Calculated properties

Q: What does PET-MAD-S 1.6 (machine-learned potential) give for NaCl-type InSb?
A: The volume per atom is 28.1 Å3/atom.
Experimentally, InSb (F-43m) has a volume of 33.98 Å³/atom (diffraction).

Q: What does MACE-MPA-0 (machine-learned potential) give for ordered Ta$_{1.5}$Nb$_{1.5}$Ge [R32]?
A: The E$_{form}$ is -0.26 eV atom⁻¹.

Q: What does revTPSS give for BiSn [Fm$\bar{3}$m] (remark: doubtful: the k-mesh, or the interpolation on it, may be too coarse)?
A: The density of electronic states g(E) within roughly 0.2 eV on either side of the Fermi level is 0.621 states/eV per atom and the average Fermi velocity is 12.76 10⁵ m/s.

Q: What does LDA give for Al$_2$B$_3$N$_2$P$_3$ [Cm] (under uniaxial strain of -1.5% in the [010] direction)?
A: The cell length a is 19.33 Å, the lattice constant b is 2.959 Å, the cell parameter along the c axis is 4.113 Å, the density ρ is 2.986 g/cc, the average distance from each atom to its closest neighbor is 1.761 Å and the shortest N–X distance (X in the first shell) is 1.490 Å.

Q: What does GFN1-xTB (tight binding) give for W$_2$MoTaS$_8$ [P$\bar{6}$m2]?
A: The density of electronic states g(E) within roughly 0.4 eV on either side of the Fermi level is 0.231 states/eV per atom, the Hill shear modulus is 28.91 GPa, the Young's modulus (Voigt–Reuss–Hill average) is 74.80 GPa, the elastic constant C$_{11}$ is 176.3 GPa, the elastic constant C$_{12}$ is 43.42 GPa and the elastic constant C$_{13}$ is 13.85 GPa.

Q: What does PET-OMat-S (machine-learned potential) give for Li$_2$VCrO$_4$ [C2/m] (under uniaxial strain of +3% in the [001] direction)?
A: The volume per atom is 9.5 Å3/atom.

Q: What does PBE give for Li$_2$SnPbI$_6$ [P4/mmm]?
A: The volume per atom is 50.2 Å3/atom.

Task: estimate the PBE result for Nb3Fe8Al [P3m1].
Answer: volume per atom 12.9 Å3/atom

Q: What does PET-OMat-S (machine-learned potential) give for W$_2$MoSi$_6$ [C222] ((100) in-plane biaxial strain of -1.2%)?
A: The volume per atom is 13.4 Å3/atom.

Q: What does MEAM (force field) give for MnFeNi$_2$ [Pmmm] ((010) in-plane biaxial strain of +1.5%)?
A: The volume per atom is 11.8 Å3/atom.

Task: estimate the r2SCAN result for TaNbAsP [Imm2] (-0.75% biaxial strain in the (001) plane) (remark: doubtful: the average over energy may be far from the value at the Fermi level itself, and can even change the other way).
Answer: density of electronic states g(E) within roughly 0.2 eV on either side of the Fermi level 0.144 states/eV per atom

Task: estimate the r2SCAN+rVV10 result for Nb [I4/mmm].
Answer: volume per atom 18.2 Å3/atom
In the lab, Nb (Im-3m) shows a volume of 18.56 Å³/atom (diffraction).

Q: What does PBE give for TiIrCoNi [Pmmm]?
A: The density of electronic states g(E) within roughly 0.2 eV on either side of the Fermi level is 0.867 states/eV per atom, the average Fermi velocity is 2.859 10⁵ m/s, the spin polarisation in the vicinity of the Fermi level is -23.67 % and the maximum local spin moment is 0.979 Bohr magnetons.

Q: What does PBE give for MoAl$_{12}$ [Im$\bar{3}$]?
A: The density of electronic states g(E) within roughly 0.4 eV on either side of the Fermi level is 0.326 states/eV per atom.

Q: What does PET-MAD-S 1.6 (machine-learned potential) give for a two-dimensional structure of ordered MoSe$_{0.5}$S$_{1.5}$ (-2.4% uniaxial strain along the shortest lattice vector)?
A: The ΔE vs. the undeformed cell is 6.685 meV/atom and the uniaxial membrane stress (negative in compression) is -3.050 N/m.

Q: What does CHGNet 0.3.0 (machine-learned potential) give for TiNiSi2 [Pmn21] (+1.6% biaxial strain in the (001) plane, other dimensions held) (remark: doubtful: it relaxed to a cell whose proportions differ from the given one's by over 8%)?
A: The ΔE vs. the undeformed cell is 6.184 meV/atom and the mean in-plane stress (negative in compression) is 4.285 GPa.

Q: What does PET-OMat-S (machine-learned potential) give for cubic K$_2$SnCl$_6$ [Fm$\bar{3}$m]?
A: The E$_{form}$ is -1.64 eV atom⁻¹.
Experiment gives K2SnCl6 (Fm-3m) a formation enthalpy of -1482 kJ/mol (cubic).

Task: estimate the PBEsol result for ordered In$_{0.5}$Al$_{0.5}$As$_{0.375}$Sb$_{0.625}$ [Pmm2] (using the In$_4$Ga$_4$As$_3$Sb$_5$ cell parameters).
Answer: theoretical E$_g$^dir 0.236 eV

Task: estimate the vdW-DF result for TiSi$_3$C$_4$ [Pmm2].
Answer: density of electronic states g(E) within roughly 0.2 eV on either side of the Fermi level 0.162 states/eV per atom

Task: estimate the MACE-MPA-0 (machine-learned potential) result for CoNiCu2 [P4mm].
Answer: E$_{form}$ 0.04 eV atom⁻¹

Q: What does EAM (force field) give for L10 PdNi?
A: The configurational energy (R$\bar{3}$m ordering taken as zero) is -17.11 meV/atom.

Q: What does PBE give for LiNbO$_3$ [P4mm]?
A: The volume per atom is 12.9 Å3/atom.
In experiments on LiNbO3 (R3c), the volume is 10.62 Å³/atom (diffraction).

Task: estimate the PBE result for W$_2$Cu$_3$Co$_3$ [Amm2] (remark: doubtful: it includes the strain energy of another functional's geometry).
Answer: E$_{form}$ 0.23 eV atom⁻¹

Q: What does r2SCAN give for ordered Rb$_2$Zn$_{0.5}$Hg$_{0.5}$Cl$_4$ [Pm] (remark: doubtful)?
A: The reciprocal of the direction-averaged inverse hole effective mass is 1.369 m_e.

Task: estimate the r2SCAN result for In3GaN4 [R3m].
Answer: density ρ 6.688 g/cc, average distance from each atom to its closest neighbor 2.078 Å, cell length a 3.450 Å, cell parameter along the c axis 33.97 Å and mean distance d$_{avg}$ of the 4 nearest atoms from the N site 2.118 Å

Q: What does PBE give for Hf2Au [I4/mmm] (+4.5% biaxial strain in the (001) plane, other dimensions held)?
A: The density of electronic states g(E) within roughly 0.2 eV on either side of the Fermi level is 0.468 states/eV per atom, the average Fermi velocity is 3.948 10⁵ m/s and the mean in-plane stress (negative in compression) is 10.77 GPa.

Q: What does PBEsol give for wurtzite LiBr (under uniaxial strain of -3% in the [1$\bar{1}$00] direction) (remark: without LO-TO splitting)?
A: The ω$_{max}$(Γ) is 340 1/cm.
When LiBr (Fm-3m) is measured, the highest zone-centre phonon is 171 cm⁻¹ (film, 295 K, far-infrared transmission minimum).

Task: estimate the PBEsol result for AsGaAlP3 [P3m1].
Answer: E$_{form}$ -0.10 eV atom⁻¹

Q: What does PBE give for SnGe$_2$Te$_3$ [Cm] ((100) in-plane biaxial strain of -1%) (remark: doubtful: the gap is so narrow that the bands may be inverted)?
A: The reciprocal of the direction-averaged inverse hole effective mass is 0.087 m_e.

Task: estimate the PBE result for a two-dimensional structure of HfTaSe$_4$.
Answer: work function Φ 4.82 eV

Q: What does HSE06@PBE give for Ge2STe [R3m]?
A: The theoretical E$_g$ is 0.51 eV.

Task: estimate the SevenNet-l3i5 (machine-learned potential) result for ZrIr$_4$Zn [F$\bar{4}$3m] (remark: without LO-TO splitting).
Answer: ω$_{max}$(Γ) 238 1/cm